Computed values

Bi3S3O2 (space group I4/mmm), at 1 GPa by HSE06+D3 => volume 20.1 A^3/atom [measured: Bi3S3O2 (I4/mmm) at ambient pressure: volume 20.31 Å³/atom (diffraction)]
HfIrFeB2 (space group I-4m2) by DFT-PBEsol => average DOS within approximately ±0.2 eV of the Fermi level 0.603 states/eV per atom
NiAs-type BaO (space group P63/mmc), at 8 GPa by DFT-PBEsol => electron band mass 0.47 mₑ [measured: BaO (phase not stated) at ambient pressure: electron mass 0.86 m_e (500 to 700 K, polaron, Hall mobility)]
HfZr2S6 (space group C2/m) by DFT-PBEsol (remark: doubtful: it includes the strain energy of another functional's geometry) => E_form -1.60 eV per atom
GaNi3 (space group R-3m) by TM => magnetic moment per atom 0.17 Bohr magnetons per atom [measured: GaNi3 (Pm-3m): saturation moment per atom 0.122 μB (doped with 1 at.% Fe; printed per Fe atom, magnetization)]
SrCaSn2O6 (space group Pmn21) by DFT-r2SCAN => directionally averaged hole effective mass (harmonic mean) 2.491 mₑ
Mn2Cl2BrI (space group R3m), +1% uniaxial strain along [0001], other dimensions held by rev-vdW-DF2 => directionally averaged hole effective mass (harmonic mean) 0.665 mₑ, largest local magnetic moment (spin contribution) 4.431 μ_B, total energy per atom referenced to zero strain 0.050 meV per atom, uniaxial stress (+ tensile, − compressive) 0.229 GPa
Sr4Ni3As (space group Pmm2) by MACE-MPA-0 (machine-learned potential) => volume 26.8 A^3/atom
LuBiAl2O6 (space group P4/mmm) by rSCAN (remark: doubtful: it includes the strain energy of another functional's geometry) => E_form -2.88 eV per atom
Sc2CF2 (space group P-3m1) by r2SCAN+rVV10 => volume 12.2 A^3/atom
CsCoBr3 (space group P63/mmc) by DFT-r2SCAN => E_form -1.36 eV per atom
HfSiC2 (space group P63mc) by PET-OMAD-S (machine-learned potential) (remark: without LO-TO splitting) => ω_max(Γ) 833 cm^-1
Co3AsO8 (space group R-3m), at 5 GPa by DFT-PBEsol => calculated band gap 0.00 eV
CoCl2 (space group P-3m1) by MS2 => magnetic moment per atom 1.00 Bohr magnetons per atom
Pd2AuSn (space group Pmmm), on the lattice of Pd2CuSn by DFT-PBEsol => power reflection coefficient at 589 nm 59.07 %, RI at 589 nm 2.896, k at 589 nm 3.623, RI at 193 nm 1.695, k at 193 nm 1.804
W (space group Fd-3m) by MN12-SX => average DOS within approximately ±0.2 eV of the Fermi level 0.864 states/eV per atom
Sc5Ni (space group C2/m) by PET-OMat-S (machine-learned potential) => volume 21.7 A^3/atom
AgCu2Cl4 (space group P-42m), at 1 GPa by DFT-PBEsol => power reflection coefficient at 589 nm 6.242 %, RI at 589 nm 1.651, k at 589 nm 0.127, RI at 193 nm 2.318, k at 193 nm 0.535
Ba2Mg4CoPt (space group Pm) by DFT-PBEsol => lattice parameter a 8.660 Å, unit-cell edge length b 8.123 Å, c 8.666 Å, density ρ 5.171 g cm⁻³, average nearest-neighbor distance 2.824 Å, conventional unit-cell parameter β 98.51 deg
Nb2Co2GeGa (space group Pmc21), on the lattice of Nb2Co2GeSi by DFT-PBEsol => average DOS within approximately ±0.4 eV of the Fermi level 0.703 states/eV per atom
MgNi2 (space group Pnma) by DFT-PBEsol => minimum optical phonon frequency ω_min at the Γ point (imaginary modes negative) 80.91 cm^-1
ScAgCr2O8 (space group I-4m2) by DFT-HSE06 => E_form -1.68 eV per atom
W3Ta2MoAl2 (space group Pm) by HSE12s => average DOS within approximately ±0.2 eV of the Fermi level 0.361 states/eV per atom
GdCr4C4 (space group I4/m) by DFT-PBEsol (remark: doubtful) => magnetic moment per atom 0.72 Bohr magnetons per atom